formula; symmetry; case; method; remark; highest zone-center phonon [cm⁻¹]; expt.
Fe5Ni; P-3m1; -; EAM (force field); without LO-TO splitting; 270; -
TiAsCl; P3m1; +0.5% biaxial strain in the (0001) plane; PBE+D3(BJ); without LO-TO splitting; 318; -
AgAuTe; Cmcm; -; PET-OMat-S+D3(BJ) (machine-learned potential); "doubtful: it relaxed to a cell whose proportions differ from the given one's by over 8%; without LO-TO splitting"; 183; -
vaterite calcium carbonate (Ama2 model); -; pressurized to 5 GPa; PBE; without LO-TO splitting; 1551; CaCO3 (Pnma) at ambient pressure: highest zone-centre phonon = 1575 cm⁻¹ (298 K, Raman spectroscopy)
Cd2Ga2O5; P-3m1; pressurized to 4 GPa; LDA; without LO-TO splitting; 549; -
1T-stannic selenide; -; +1.2% (0001) biaxial strain; PBE+D3(BJ); without LO-TO splitting; 235; -
WTeO6; P21; -; PET-OMat-S (machine-learned potential); without LO-TO splitting; 972; -
Sc2GaN3; P-3m1; -2.25% biaxial strain in the (0001) plane; PBE; without LO-TO splitting; 660; -
ZrNbCN; P4/mmm; -; PBE; without LO-TO splitting; 573; -
ScInN2; R-3m; (0001) plane strained biaxially by +3.6%, remaining dimensions unchanged; PET-OMat-S (machine-learned potential); without LO-TO splitting; 502; -
MgNiF4; Cmmm; -; PBEsol; without LO-TO splitting; 519; -
HfZrN2; P-3m1; -; MACE-MPA-0 (machine-learned potential); without LO-TO splitting; 417; -
CdHgSe2; P3m1; -4.5% (11-20) biaxial strain; PET-MAD-S 1.6 (machine-learned potential); without LO-TO splitting; 192; -
B1 indium mononitride; -; -; PBEsol; without LO-TO splitting; 277; InN (F-43m): highest zone-centre phonon = 457 cm⁻¹ (film, Raman scattering)
NiSi (nickel monosilicide); F-43m; pressurized to 12 GPa; PBE; without LO-TO splitting; 428; NiSi (Pnma): highest zone-centre phonon = 398 cm⁻¹ (film, Raman scattering at room temperature)
Na2TaNbO6; P4/mmm; -; PBE; without LO-TO splitting; 856; -
pyrite-type palladium diantimonide; -; -; r2SCAN; without LO-TO splitting; 189; -
WSe2 (tungsten(IV) selenide); -; sheet; PBE; without LO-TO splitting; 299; -
Al2AsSb; R3m; +1% uniaxial deformation along [11-20]; PBEsol; without LO-TO splitting; 354; -
SnSi2Ge3; I-4m2; +3% biaxial strain in the (001) plane; PET-OMat-S (machine-learned potential); without LO-TO splitting; 354; -
CsCl-type YZn; -; -2% (111) biaxial strain; r2SCAN; without LO-TO splitting; 162; -
zinc-blende aluminium nitride; -; +1% (111) biaxial strain; MEAM (force field); without LO-TO splitting; 789; AlN (F-43m): highest zone-centre phonon = 646 cm⁻¹ (film, infrared spectroscopic ellipsometry)
InGa2As3; P3m1; -; LDA; without LO-TO splitting; 263; -
SiGe; P-6m2; (10-10) plane strained biaxially by -1.5%, remaining dimensions unchanged; GFN1-xTB (tight binding); without LO-TO splitting; 408; Si0.5Ge0.5 (diamond-type random alloy, Fd-3m): highest zone-centre phonon = 490 cm⁻¹ (film, 300 K, Raman scattering)